At the learned potential, on a structure that it relaxed and DFT didn't level, the (11-20) surface of NiAs-type PtBi [P63/mmc] shows an adsorption energy of H by a learned potential, which relaxed the structure of -0.25 eV, an adsorption energy of O by a learned potential, which relaxed the structure of 2.07 eV and an adsorption energy of H less that of O by a learned potential, which relaxed the structure of -2.32 eV.

According to r2SCAN+rVV10, SrOsO5 [P212121] has a magnetic moment of 0.00 μB per atom.

According to PBE barriers and bonds in kinetic Monte Carlo, Al/Al(100) (T = 280 K, F = 0.5 ML/s) has a log10 of the islands per cm² of 12.69 and a seed left bare at 1 ML of 3.05 %.

At the r2SCAN meta-GGA level, scandium nickel ruthenium phosphide (ScNi3Ru3P4) [No. 187] shows an energy above competing phases of 64 meV/atom.

At the r2SCAN meta-GGA level, alpha-Zn3P2 shows a formation energy of -0.28 eV per atom. When it is measured, the formation enthalpy is -165.3 kJ/mol (298 K).

According to r2SCAN meta-GGA, the (40-1) surface of Hf-Zr compound HfZr2 [No. 8] has a surface energy of 2.08 J/m².

At the r2SCAN+rVV10 level, Cd2OBr2 (0001) [No. 164] shows a surface energy of 0.13 J/m².

According to VASP (HSE06 on PBE+U geometries), the Ba–O pair in the 25 nm Ga24In12N36 layer has a level above the valence edge of 0.6651 eV, a barrier to electron capture of 0.458 eV and a log10 of the SRH lifetime of -4.89 s.

According to the learned potential PET-MAD, at its own relaxed structure and not DFT's, Th2ZnP2O2 [No. 115] has a volume in a learned potential, at its own relaxed structure of 18.10 Å³ per atom, a formation energy in a learned potential, at its own relaxed structures of -2.414 eV per atom and an energy above rivals in a learned potential, at its own relaxed structures of -41 meV per atom.

According to our DFT code (r2SCAN), Si, doped with 10^20.4 cm⁻³ B, grown at 1200 °C (remark: an upper limit) has a log10 of the compensating charge per cm³ of 12.

At the r2SCAN meta-GGA level, cesium magnesium hydride (Cs3MgH5) [No. 140] shows a volume of 24.6 Å³ per atom. When it is measured, the volume is 24.90 Å³/atom (diffraction).

According to r2SCAN+rVV10, cesium aluminum telluride (Cs3AlTe3) [No. 14] has a magnetic moment of 0.00 μB per atom.

At the DFT (PBE) level, cerium tantalum silicide (Ce3Ta2Si3) [No. 193] shows a largest atomic moment of 0.25 μB, a magnetisation of 0.07 T, a size of the spin polarisation at Fermi level of 33 % and a lead of parallel spins over the best other order of 1 meV per magnetic atom.

At the r2SCAN+rVV10 level, RbSiHSe [No. 11] shows a volume of 24.8 Å³ per atom.

According to HSE06 hybrid DFT, TlZnBr3 [P212121] has a calculated least direct gap of 4.77 eV.

At the r2SCAN meta-GGA level, corundum-type Rh2O3 shows a shear modulus of 112 GPa and a Young's modulus of 293 GPa.

At the r2SCAN+U ΔSCF, scaled to measurement level, K2SiF6 [No. 164] shows an estimated energy of Eu²⁺'s lowest 4f-5d absorption of 3.93 eV.

According to DFT (PBE), rocksalt ZrN [No. 225] has a density of 7.21 g/cm³, a cohesive energy of 7.47 eV/atom and a states at Fermi level of 0.34 per eV per atom. Experiment gives it a density of 7.1 g/cm³ (listed as bulk density) and a cohesive energy of 335 kcal/mol.

According to PBEsol against the same mixture, BaBeSi [P63/mmc] (compare: mixture) has an energy in PBEsol above the mixture of its competing phases of 143 meV per atom.

At the DFT code (r2SCAN) level, germanium-doped BAs containing 25 mol% BP, with a dopant concentration of 10^16.7 cm⁻³, after growth in 10^0 bar of hydrogen at 825 °C and anion share 0 followed by annealing at 600 °C (remark: in holes, at the solubility limit) shows a log10 of the doping limit per cm³ of 17.96.

At the r2SCAN meta-GGA level, Li3Ba3Zn2P2 [R3m] shows a volume of 26.1 Å³ per atom.

At the DFT (PBEsol) level, CaP2O4F4 [No. 15] shows an energy of Ce³⁺'s relaxed 5d level of 4.15 eV.

According to r2SCAN+rVV10, BeCN2 (110) [No. 36] has a surface energy of 0.58 J/m².

According to r2SCAN+rVV10, yttrium copper sulfide (YCuS2) [No. 62] has a magnetic moment of 0.00 μB per atom.

According to HSE (33% exact exchange) defect energies in mass action, beryllium-doped GaAs with a dopant concentration of 10^19.25 cm⁻³, annealed at 550 °C after growth at 550 °C, an anion share of 0.52 and a hydrogen partial pressure of 10^−1 bar has a log10 of the holes per cm³ of 19.25 and a supersaturation of -0.0721 eV.

At the DFT (PBE) level, the dimer-reconstructed surface with NC–Si–NH–Si(O)–F units at an applied strain of −2% shows a strain and crowding energy of 1.03 eV per dimer and an ionisation energy of 6.69 eV.

At the r2SCAN+rVV10 level, K3TeCl [Pnma] shows a volume of 38.1 Å³ per atom.

At the PySCF (B3LYP, small basis) level, HF with TFA additive at 265 °C, 15000 Pa (remark: the pressure is the additive's, beside 1,000 Pa of HF) shows a helper's share of the nitride's rate of 0.84, a helper's saddle energy on oxide of 0.11 eV, a log10 of the nitride's etch rate in nm/min of -1.25 and a log10 of the selectivity for nitride of 2.49.

According to r2SCAN meta-GGA, the Tb-Th-Al compound Tb2ThAl6 [No. 141] has a density of 6.33 g/cm³, an energy above competing phases of 17 meV/atom and a states at Fermi level of 0.37 per eV per atom.

At the r2SCAN meta-GGA level, the (112) surface of cobalt rhodium oxide (CoRh3O6) [No. 4] (non-spin-polarized) (remark: may be polar) shows a surface energy of 2.05 J/m².

According to HSE06 hybrid DFT, chalcopyrite CuBTe2 has a calculated band gap of 1.78 eV.

According to PBEsol interface line-up with HSE06 oxide band edges, NbN-gated 2.5 nm HfO2 on 0.4 nm SiO2 IL (Sc ×3 in cap plane, N ×2 in O plane) has an effective work function of 4.79 eV.